First-principles data

- rhombohedral HfTa2Nb2C5 (R3m, no. 160): r2SCAN density of states within about 0.2 eV of the Fermi energy 0.274 states/eV per atom
- Cu4InGa3O8 (P-3m1): LDA V/N 11 Å³ per atom
- rhombohedral WMoS4 (R3m, no. 160), under uniaxial strain of +3% in the [11-20] direction, other dimensions fixed: vdW-DF-C09 calculated bandgap 0.6 eV; vs experiment: Mo0.5W0.5S2 (R3m): optical gap 1.87 eV (nanostructure, 1 layer, 295 K, reflectance contrast)
- orthorhombic BaPbZr2O6 (Amm2, no. 38): PBE hole effective mass (harmonic mean over directions) 1.655 m0
- monoclinic Nb6C5 (C2/m, no. 12), [100] axis strained uniaxially by +2.4%: PBE distance from carbon to the furthest atom in its first coordination sphere 2.312 angstrom, mean transverse normal strain -0.526 %
- Cu3Au-type Cu3Pt: PET-OMAD-S (machine-learned potential) V/N 12 Å³ per atom
- orthorhombic HfTi2GeO8 (Imm2, no. 44): MACE-MPA-0+D3(BJ) (machine-learned potential) V/N 11 Å³ per atom
- trigonal Ba2CaTi3O9 (P-3m1, no. 164): r2SCAN a-axis length 5.590 angstrom, c-axis length 6.826 angstrom, ρ_calc 5.414 g/cc, average nearest-neighbor distance 2.133 angstrom
- In3AlGa2N6 (P31m): LDA electron effective mass m* 0.09 m0
- SiGe (Ama2), +4.5% shear strain between [001] and [010]: PBE0 calculated bandgap 1.4 eV; vs experiment: Si0.5Ge0.5 (alloy, amorphous): optical gap 1.45 eV (film, hydrogenated a-Si,Ge:H, about 50 at.% Ge, glow discharge, Tauc plot)
- trigonal Si2GeSn (P3m1, no. 156), P = 1 GPa: GFN1-xTB (tight binding) V/N 25 Å³ per atom
- trigonal elemental selenium (Se) (P3_121, no. 152): r²SCAN+D4 (remark: doubtful: it relaxed to a cell whose proportions differ from the given one's by over 8%) V/N 27 Å³ per atom; vs experiment: volume 27.10 Å³/atom (diffraction)